Computed values

Compound; Symmetry; Case; Theory; Remark; Result; lab value
Pr₄Ru₃Rh₁₂Hg₉B₈; C2/m; -; a learned potential, on slabs that it relaxed and DFT didn't; -; "mean surface energy of the equilibrium shape, from slabs that a learned potential relaxed and DFT didn't 1.05 J/m²; share of the equilibrium shape on its main form of face, from slabs that a learned potential relaxed and DFT didn't 57 %; flatness of the equilibrium shape, from slabs that a learned potential relaxed and DFT didn't 2.53; elongation of the equilibrium shape, from slabs that a learned potential relaxed and DFT didn't 1.01; sphericity of the equilibrium shape, from slabs that a learned potential relaxed and DFT didn't 0.78"; -
TaGaSb; P4/nmm; -; DFT (PBEsol); -; calculated band gap 0.0 eV; -
AgAlS₂; R3̄m; -; r2SCAN+rVV10; -; calculated band gap 2.1 eV; AgAlS2 (chalcopyrite, I-42d): band gap = 3.13 eV
SnGe₂₅Si₁₄; P4̄; (101)-oriented surface; DFT (r2SCAN); -; surface energy 1.3 J/m2; -
Li7Ba6Cu3MgGe4Si2S24; P2; -; DFT (r2SCAN); -; bulk modulus 45 GPa; -
Al₂W₃N₆; P6₃22; (0001)-oriented surface; DFT (r2SCAN); -; work function 4.3 eV; -
W₃₂Mo₂N₃₅; Cmmm; -; DFT (r2SCAN); -; "density 13.74 g/cm³; energy above competing phases 35 meV/atom; cohesive energy 6.74 eV/atom; states at Fermi level 0.26 per eV per atom"; -
Cs₂NaScH₆; Fm3̄m; -; r2SCAN+rVV10; -; formation energy -0.4 eV/atom; -
Ba₅Ru₂O₉I₂; P6₃mc; -; r2SCAN+rVV10; -; "largest atomic moment 1.40 μB; magnetisation 0.00 T; lead of parallel spins over the best other order -82 meV per magnetic atom"; -
VWO₄; Pbcn; -; DFT (r2SCAN); -; "density 7.87 g/cm³; energy above competing phases 37 meV/atom; cohesive energy 6.41 eV/atom; states at Fermi level 0.32 per eV per atom"; -
K₇PbPdTa₇O₂₄; R3m; -; r2SCANh; -; formation energy -2.6 eV/atom; -
Ca₃Hf₂O₇; Cmc2₁; (100)-oriented surface; G0W0@r2SCAN, with the vacuum from r2SCAN; -; "ionisation energy by G0W0 at the most stable face 6.26 eV; electron affinity by G0W0 at the most stable face -0.75 eV"; -
GdTiNbO₆; Pna2₁; -; DFT (r2SCAN); -; energy of the cheapest swap of two unlike atoms 0.23 eV; -
NaAlP₂; P2₁2₁2₁; -; hybrid DFT (HSE06); -; net magnetic moment 0.0 μB/atom; -
GeSi; R-3m; (11-26) surface; DFT (r2SCAN); -; surface energy 1.3 J/m2; -
BaSrBe₄N₄; P4/nbm; -; hybrid DFT (HSE06); -; "calculated least direct gap 2.66 eV; calculated band gap with spin-orbit coupling 2.65 eV; density 4.20 g/cm³; energy above competing phases 0 meV/atom"; -
Ba₂SrH₄Cl₂; I4/mmm; -; an estimate of Ce³⁺'s light (PBEsol ΔSCF and a learned potential's force constants); -; "estimated Stokes shift of Ce³⁺ 0.59 eV; estimated width of each of Ce³⁺'s two emission bands at 300 K 412 meV"; -
Zn(N3)2; C2; -; hybrid DFT (HSE06); -; calculated least direct gap 4.87 eV; -
Sc₄Mo₁₂N₂₁; P6̄2m; -; DFT (r2SCAN); -; "shear modulus 184 GPa; Young's modulus 456 GPa"; -
LaIrIn; P6̄2m; (101̄0)-oriented surface; DFT (r2SCAN); on (10−10), nearest to In and Ir; energy of CH4's fragments side by side in r2SCAN -0.21 eV; -
TaW₅Si₂; Pmma; (001)-oriented surface; DFT (r2SCAN); -; adsorption energy of whole H2O in r2SCAN -0.21 eV; -
V5Ni6Sn6; Cm; -; DFT (r2SCAN); -; bulk modulus 115 GPa; -
chalcopyrite CuAlTe₂; -; -; hybrid DFT (HSE06); -; calculated band gap 2.2 eV; band gap = 2.06 eV (approximate)
Hf3Pt3Sb4; I-43d; -; HSEsol; -; volume 20 Å³/atom; -
MgNiIr₅CdB₂; Cmmm; (110)-oriented surface, no spin; r2SCAN+U; -; surface energy 1.9 J/m2; -
Co₈Ga; I4/mmm; -; DFT (r2SCAN); -; "largest atomic moment 1.87 μB; magnetisation 1.63 T; size of the spin polarisation at Fermi level 52 %; lead of parallel spins over the best other order 193 meV per magnetic atom"; -
CaZr(PO₄)₂; Pnma; -; DFT (r2SCAN); -; formation energy -3.1 eV/atom; -
Cu₂Au₅In; I4/mmm; -; DFT (r2SCAN); -; volume 17 Å³/atom; -
Li4RhH5; I4/m; -; r2SCAN+rVV10; -; volume 8 Å³/atom; Li4RhH5 (Cmcm): volume = 7.78 Å³/atom (diffraction)
Ca15Sc(AsO3)(SeO3)15; P1; -; r2SCANh; -; net magnetic moment 0.0 μB/atom; -
Ca₂Co₂O₅; Pnma; -; r2SCAN+U; -; "density 4.32 g/cm³; energy above competing phases 70 meV/atom; states at Fermi level 0.09 per eV per atom"; -
Mn3Ge2O10; Cm; -; DFT (r2SCAN); -; "density 4.26 g/cm³; cohesive energy 4.94 eV/atom"; -